compound, symmetry, case, method, remark, volume [Å^3/atom], observed
tetragonal Ga1 Ge1 La1, "I4₁md, No. 109", -, vdW-DF-cx, -, 23.1, -
orthorhombic niobium pentoxide, "Cmmm, No. 65", uniaxial strain ε = -1% along [001], r²SCAN, -, 13.7, unstrained Nb2O5 (C2/c): volume = 11.91 Å³/atom (diffraction)
rhombohedral Cd2 Mg1 S5 Zn2, "R3m, No. 160", pressure: 2 GPa, WC, -, 21.7, -
cubic barium titanate, -, uniaxial strain ε = -3.6% along [110], r²SCAN, -, 12.5, unstrained BaTiO3 (Pm-3m): volume = 12.89 Å³/atom (diffraction)
HfVN2, P-6m2, -, rSCAN, -, 10.0, -
orthorhombic ordered GaP₀.₅As₀.₅, "Pmn2₁, No. 31", -, GFN1-xTB (tight binding), -, 23.2, -
MgCd2CoO4, R3m, -, GGA-PBEsol, not the ground state, 13.7, -
Li4GeCO6, C2, -, r²SCAN, -, 9.8, -